Calculated properties

Compound & Symmetry & Case & expt. & Theory & Remark & Volume [Å³/atom] \\
\hline
LiCsH₄SO₅ & Cm & +1.5% biaxial strain in the (001) plane & unstrained LiCsH4SO5 (Cm): volume 12.84 Å³/atom (diffraction) & PBE & - & 13.5 \\
TiVO4 & Cmmm & - & - & PBE & - & 10.4 \\
NbP & I41md & -2% biaxial strain in the (001) plane & - & PET-MAD-S 1.6 (machine-learned potential) & - & 15.6 \\
Zn3STe2 & P3m1 & - & - & PBEsol & - & 25.0 \\
W3Mo5N8 & P-6m2 & at 20 GPa & - & r2SCAN & - & 9.6 \\
In2MnSnTe4 & I-42m & - & - & PBEsol & - & 29.1 \\
Ag2PdSn & Pm & -1.5% biaxial strain in the (100) plane & - & CHGNet 0.3.0 (machine-learned potential) & doubtful: it relaxed to a cell whose proportions differ from the given one's by over 8% & 18.7 \\
Hf₃PbO₄H₆ & Fm3̄m & at 12 GPa & - & PET-OMat-S+D3(BJ) (machine-learned potential) & - & 9.7 \\
PbSiGe2 & P3m1 & -0.75% biaxial strain in the (0001) plane & - & PBE & - & 26.8 \\
Al₃Pt₂ & P3̄m1 & - & - & PBEsol & - & 15.9 \\
ordered GeHf₀.₅Zr₀.₅O₃ & R3m & at 6 GPa & - & PBE & - & 13.8 \\
ordered Sn₀.₁Ge₀.₁Si₀.₈ & R3m & +0.75% biaxial strain in the (0001) plane & - & GFN1-xTB (tight binding) & - & 23.3 \\
ordered Hf₀.₇₅Zr₀.₂₅Se₂ & P1̄ & - & - & PET-MAD-S 1.6+D3(BJ) (machine-learned potential) & - & 25.2 \\
δ-molybdenum mononitride & P6₃mc & - & volume 10.01 Å³/atom (diffraction) & PBEsol & - & 9.8 \\
Ti₄Zr₃N₇ & Immm & -1% biaxial strain in the (100) plane & - & PET-OMat-S (machine-learned potential) & - & 10.6 \\
Hf4AgCu & C2/m & -3% uniaxial strain along [001] & - & MACE-MPA-0 (machine-learned potential) & - & 19.5 \\
Si₃Ge₂Sn & P3m1 & +1.2% biaxial strain in the (0001) plane & - & LDA & - & 22.8 \\
NbZrPb₂O₆ & R3m & - & - & PBEsol & - & 13.8 \\
yttrium monobromide (YBr) & P3̄m1 & - & - & rVV10 & - & 30.7 \\
Hf2WTiO8 & Cmm2 & -3.6% uniaxial strain along [001] & - & PET-OMat-S (machine-learned potential) & - & 12.0 \\
fcc iridium & - & at 10 GPa & Ir (Fm-3m) at ambient pressure: volume 14.15 Å³/atom (diffraction) & GFN1-xTB (tight binding) & - & 14.6 \\
B2 TiNi & Pm-3m & - & TiNi (P21/m): volume 13.64 Å³/atom (diffraction) & EAM (force field) & - & 14.2 \\
Ag₃IrN & Pm3̄m & - & - & PBEsol & - & 14.4 \\
Ge2CO6 & C222 & - & - & PET-OMat-S+D3(BJ) (machine-learned potential) & - & 13.2 \\
ordered CuIn₀.₅Al₀.₅O₂ & P3̄m1 & - & - & SevenNet-l3i5+D3(BJ) (machine-learned potential) & - & 11.9 \\
B2 AgCd & - & - & volume 18.46 Å³/atom (diffraction) & optB88-vdW & - & 19.1 \\
ordered AlP₀.₆As₀.₄ & R3m & - & - & PBEsol+D3(BJ) & - & 21.2 \\
half-Heusler NiHfSi & - & - & - & PBEsol & - & 15.7 \\
MoHfN₂ & P6̄m2 & -4.5% biaxial strain in the (0001) plane & - & PBEsol & - & 11.5 \\
Ni₄LuC₄ & P4₂/n & - & - & PBE & - & 10.1 \\
ordered Si₁.₅Ge₀.₅C & P3m1 & at 2 GPa & - & LDA & - & 12.6 \\
rock-salt GeSe & Fm-3m & at 2 GPa & GeSe (Pnma) at ambient pressure: volume 22.91 Å³/atom (diffraction) & r2SCAN & - & 21.5 \\